{"compound": "L11 NiCu(11-20) surface", "system": "film thickness 6.2 Å", "method": "DFT (PBEsol)", "theoretical band gap [eV]": 0.0}
{"compound": "CaSrO4(100) surface", "space_group": "I422", "system": "film thickness 4.9 Å", "method": "PBE0@PBE", "theoretical smallest direct gap [eV]": 5.005}
{"compound": "sphalerite-type ZnTe(110) surface", "system": "film thickness 10.6 Å", "method": "DFT (r2SCAN)", "ionization potential [eV]": 5.3, "lab value": "ionisation energy 5.76 eV ((110) face)"}
{"compound": "ZrNb3C4", "space_group": "R-3m", "system": "O substituting for C (next to 6 Nb), 1 in 16", "method": "MACE-MPA-0 (machine-learned potential)", "substitution energy [eV]": -2.5}
{"compound": "TaSnS2Se2", "space_group": "Pm", "method": "DFT (PBE)", "density of states within about 0.2 eV of the Fermi level [states/eV per atom]": 0.409}
{"compound": "AlGaP2", "space_group": "Cm", "method": "DFT (r2SCAN)", "volume [Å³ per atom]": 21}
{"compound": "Zr2Se3S", "space_group": "Cm", "method": "PBE+D3(BJ)", "volume [Å³ per atom]": 24}
{"compound": "TiTa3O8", "space_group": "P2/m", "method": "DFT (PBE)", "density of states within about 0.4 eV of the Fermi level [states/eV per atom]": 0.440, "spin polarisation near the Fermi level [%]": 15.33, "largest spin moment on one atom [μB]": 0.339}
{"compound": "GeSiO4(010) surface", "space_group": "Cmmm", "system": "film thickness 12.4 Å", "method": "DFT (LDA)", "electron affinity [eV]": 6.1}
{"compound": "In2GaAlSb2As2", "space_group": "Pmm2", "method": "PET-OMat-S (machine-learned potential)", "formation energy [eV per atom]": -0.2}
{"compound": "Ti4CrMoN6", "space_group": "C2/m", "method": "MACE-MPA-0 (machine-learned potential)", "shear modulus (Hill average) [GPa]": 116.2, "Young's modulus (Hill average) [GPa]": 302.3, "highest zone-centre vibration of the computed cell [cm⁻¹]": 544.7, "Poisson's ratio (Hill average)": 0.301, "longitudinal speed of sound in a polycrystal [km/s]": 8.091, "transverse speed of sound in a polycrystal [km/s]": 4.318}
{"compound": "Ti2VCN2(010) surface", "space_group": "Immm", "system": "film thickness 6.2 Å", "method": "DFT (PBEsol)", "density of states within about 0.2 eV of the Fermi level [states/eV per atom]": 0.422}
{"compound": "WGeSi", "space_group": "I4mm", "system": "neutral W vacancy (V_W), 27 atoms per supercell, pure elements as reference", "method": "DFT (PBE)", "formation energy [eV]": 2.1}
{"compound": "famatinite-type Cu3SbSe4(100) surface", "system": "film thickness 11.3 Å", "method": "WC", "remark": "doubtful: the cell's symmetry or starting geometry may have kept it from a lower structure", "work function [eV]": 5.3}
{"compound": "In3PAsSb(010) surface", "space_group": "Cm", "system": "film thickness 6.5 Å", "method": "DFT (r2SCAN)", "ionization potential [eV]": 5.1}
{"compound": "HfTaC2", "space_group": "R-3m", "system": "Zr replacing Hf (Zr_Hf), on 1 of 7 sublattice sites", "method": "optB88-vdW", "density of states within about 0.4 eV of the Fermi level [states/eV per atom]": 0.263}
{"compound": "Ga3AlO6", "space_group": "R3", "system": "Hg substituting for Ga (site 3 of 3), 1 in 12", "method": "DFT (PBEsol)", "lattice constant a [Å]": 5.000, "lattice constant c [Å]": 13.41, "mean distance from the doped site to its 6 nearest neighbours [Å]": 2.241, "change in volume per atom [%]": 2.636}
{"compound": "K2Sn2O3", "space_group": "R-3m", "method": "DFT (PBEsol)", "volume [Å³ per atom]": 21, "lab value": "volume 21.28 Å³/atom (diffraction)"}
{"compound": "Ga2AlPAs2(010) surface", "space_group": "Cm", "system": "film thickness 4.0 Å", "method": "HSE06@PBE", "electron affinity [eV]": 3.4}
{"compound": "CaGeN2(110) surface", "space_group": "I-42d", "system": "film thickness 7.7 Å", "method": "PET-MAD-S 1.6 (machine-learned potential)", "surface energy [J/m²]": 1.4}
{"compound": "Si4Ge3Sn", "space_group": "Pm", "method": "BLYP", "theoretical band gap [eV]": 0.2}
{"compound": "GePb2", "space_group": "I-4m2", "system": "neutral Pb vacancy (V_Pb) (next to 4 Ge), supercell of 30 atoms", "method": "DFT (PBE)", "mean outward shift of the defect site's first shell of neighbours [Å]": -0.935, "largest shift of a host atom [Å]": 0.935}
{"compound": "lonsdaleite (C)", "system": "(0001) facet, slab thickness 14.6 Å, H-passivated", "method": "LAK", "ionization potential [eV]": 3.2}
{"compound": "NiZnSn2", "space_group": "P-3m1", "system": "Ag replacing Zn (Ag_Zn), 11.1% Ag doping, -2% biaxial strain in the (0001) plane", "method": "DFT (PBE)", "lattice constant a [Å]": 4.156, "lattice constant c [Å]": 5.187, "mean distance from the doped site to its 8 nearest neighbours [Å]": 2.814, "change in volume per atom [%]": 0.922}
{"compound": "Bi2BrCl2I3", "system": "sheet", "method": "DFT (PBE)", "remark": "doubtful", "ionization potential [eV]": 6.8}
{"compound": "Li3Cl2I", "space_group": "I4/mmm", "system": "(110) surface, 11.0 Å film", "method": "DFT (r2SCAN)", "theoretical band gap [eV]": 5.6}
{"compound": "Pb6TeS2Se3", "space_group": "Cm", "method": "DFT (PBE)", "volume [Å³ per atom]": 31}
{"compound": "PbCa2F6", "space_group": "P-3m1", "system": "(10-10) surface, 6.8 Å film", "method": "PET-MAD-S 1.6+D3(BJ) (machine-learned potential)", "surface energy [J/m²]": 0.8}
{"compound": "alpha′-Ag3In(111) surface", "system": "film thickness 7.2 Å", "method": "DFT (PBE)", "density of states within about 0.2 eV of the Fermi level [states/eV per atom]": 0.463}
{"compound": "LaZnSbO", "system": "(100) film, thickness ≈ 8 Å, indices referred to the ordered cell", "method": "hybrid DFT (HSE06)", "theoretical smallest direct gap [eV]": 1.226}
{"compound": "SnGe", "space_group": "F-43m", "method": "DFT (PBE)", "volume [Å³ per atom]": 30}
{"compound": "AuAg9In2", "space_group": "Cmmm", "method": "PW91", "density of states within about 0.4 eV of the Fermi level [states/eV per atom]": 0.287}